Calculated properties

formula  space group  case  functional  calculated bandgap [eV]  observed
In₄Se₃S  P3m1  -  GW (G₀W₀@PBE)  1.07  -
In₂Ga₂SeTe₃  Fmm2  +3% biaxial strain in the (100) plane, other dimensions held  r²SCAN+rVV10  0.76  -
MoTeBr  F-43m  -  HSE06@PBE  1.21  -
RuPd₄AlI₂  -  ultrathin sheet, +3% biaxial strain in its plane  GGA-PBEsol  0.00  -
TaVO5  I4mm  at 6 GPa  GGA-PBEsol  0.19  -
MgLaHg₂  Fm3̄m  -  RPBE  0.00  -
GeBi₂Se₂Te₂  -  ultrathin sheet, +2% uniaxial strain in its plane, at right angles to a shortest lattice vector  optB88-vdW  0.00  -
AlGe₂TaO₆  Fm3̄m  at 5 GPa  LDA  1.98  -
MnP-type NiSi  Pnma  +3% shear strain between [010] and [100]  GGA-PBEsol  0.00  unstrained NiSi (Pnma): band gap = 0 eV (metallic, no gap)
HfTiO4  C2/m  +3% biaxial strain in the (010) plane, other dimensions held  r²SCAN+D3(BJ)-ATM  3.01  HfTiO4 (orthorhombic, Pbcn): optical gap = 3.42 eV (nanostructure, nanocrystalline sputtered film, allowed indirect transition, optical transmission)
Cr₂OSI₂  Pmm2  -  B3LYP  1.89  -
KYHf₂O₆  Fm3̄m  -  GGA-PBEsol  2.54  -
MgZnO₂  R3m  +2.4% biaxial strain in the (0001) plane  r²SCAN  2.15  MgZnO2 (alloy, P63mc): band gap = 4.5 eV (film)
V₂O₅  I4/mmm  at 2 GPa  r²SCAN  0.00  V2O5 (Pmmn) at ambient pressure: band gap = 2.23 eV
Li₂NbBiO₆  R3  -  HSE06  2.86  -
half-Heusler LiMgP  F-43m  -0.5% uniaxial strain along [110]  HSE06@PBE  2.18  unstrained LiMgP (F-43m): band gap = 2.43 eV (optical)
tetragonal PbTiO3  P4mm  +1.5% uniaxial strain along [100]  HSE06  3.22  -
SnGeSeTe  Pmc2₁  +2% biaxial strain in the (100) plane  HSE03  0.66  -
SrMg2Sb2  P-3m1  -  GW (G₀W₀@PBE)  1.62  -
MoIr  P6̄m2  -  RPBE  0.00  MoIr (Pmma): band gap = 0 eV (a metal, no gap)
NaNbO₃  Pm3̄m  -  HSE06@PBE  3.48  optical gap = 3.29 eV (cubic, powder, polymerised gel synthesis, UV-visible absorption)
SnSi₃O₈  Cmmm  -  B3LYP  5.70  -
InScSi₂O₇  C2  -  GGA-PBEsol  3.62  -
Li₃VS₄  P4̄3m  -  HSEsol  2.96  -